When unstrained HgTe (F-43m) is measured, the band gap is 0 eV (a semimetal, at an unstated temperature). GW (G₀W₀@PBE) predicts that cinnabar-type HgTe (+1% biaxial strain in the (0001) plane, other dimensions held) has a computed band gap Eg of 1.28 eV.

DFT (LDA) gives trigonal Al₂Ge₂Te₅ in No. 164 (-2.4% biaxial strain in the (0001) plane) a computed band gap Eg of 0.00 eV.

In experiments on unstrained CaF2 (fluorite, Fm-3m), the band gap is 12.0 eV. GW (G₀W₀@PBE) gives cubic CaF₂ (+1% uniaxial strain along [001]) a computed band gap Eg of 10.35 eV.

In the lab, BiI (C2/m) shows a band gap of 0.14 eV (ARPES on cleaved). HSE06@PBE predicts that β-BiI in C2/m (+1% biaxial strain in the (100) plane) has a computed band gap Eg of 1.00 eV.

When unstrained CSi (2H, P63mc) is measured, the band gap is 3.2 eV. revPBE gives wurtzite CSi (+1% biaxial strain in the (11-20) plane) a computed band gap Eg of 2.28 eV.

HSE06@PBE gives rhombohedral GaInSe₂ in No. 160 a computed band gap Eg of 0.99 eV.

DFT-PBEsol predicts that orthorhombic NbSi₄TaTi₂ in No. 47 (+1.6% biaxial strain in the (010) plane) has a computed band gap Eg of 0.00 eV.

DFT-PBEsol predicts that cubic BiK₂NbO₆ in No. 225 has a computed band gap Eg of 0.15 eV.